Computed values

r2SCAN+rVV10, averaged at 300 K gives GaInS3 (P-3m1, No. 164) a mean hole mass of 1.75 mₑ.

hybrid DFT (HSE06) gives NbRbB2O6 (Pmn21, No. 31) a calculated least direct gap of 5.09 eV.

DFT (r2SCAN) gives CaC6 (R-3m) a resistivity at 300 K of 18.1 μΩ cm. As measured, CaC6 (R-3m) has a resistivity of 46 μΩ cm (in the basal plane, 300 K, dc four-probe).

r2SCAN+rVV10 predicts that CsAgTe (P63/mmc) has a net moment of 0.00 μB per atom.

r2SCAN+rVV10 gives celestine (strontium sulphate) a lowest optical vibration of 27 cm⁻¹, a highest vibration at Γ, with the longitudinal shift of 1264 cm⁻¹, a total width of the hyperbolic ranges of 428 cm⁻¹ and a lowest polar vibration of 49 cm⁻¹.

r2SCAN+D4 gives As5Te7I (Cm, No. 8) a volume of 30.8 Å³ per atom.

DFT (r2SCAN) predicts that LuCsO2 (R-3m, No. 166) has an energy of formation of -2.86 eV per atom.

r2SCAN+rVV10 predicts that plumbous iodide (P-62m, No. 189) has a volume of 35.9 Å³ per atom. In the lab, PbI2 (R-3m) shows a volume of 41.84 Å³/atom (diffraction).

DFT (r2SCAN) predicts that RhRuZr2Sb2 (P-4m2, No. 115) has a volume of 20.9 Å³ per atom.

r2SCAN, from the optical spectrum gives Re2Sc (P63/mmc, No. 194) a plasma energy of the free electrons of 4.26 eV.

HSE06+D3 predicts that GaBr3 (P21/c) has a net moment of 0.00 μB per atom.

DFT (r2SCAN) gives epsilon-hafnium(II) hydride a net moment of 0.00 μB per atom.

r2SCAN+rVV10 gives In2NiZr5 (I4/mcm, No. 140) a density of 7.33 g/cm³, an energy above competing phases of 58 meV/atom, a cohesive energy of 5.35 eV/atom and a states at Fermi level of 0.81 per eV per atom.

DD-RSH-CAM with spin-orbit coupling predicts that Mg9Se8I2 (P-3m1, No. 164) has a calculated band gap of 3.27 eV.

r2SCAN, of the electrons alone gives NaAl(CN2)2 (C2/m) a birefringence of 0.546 and a refractive index of 1.777.

DFT (r2SCAN) predicts that Al2Rh2Si (P-3m1, No. 164) has a density of 6.47 g/cm³, a cohesive energy of 5.39 eV/atom and a states at Fermi level of 0.353 per eV per atom.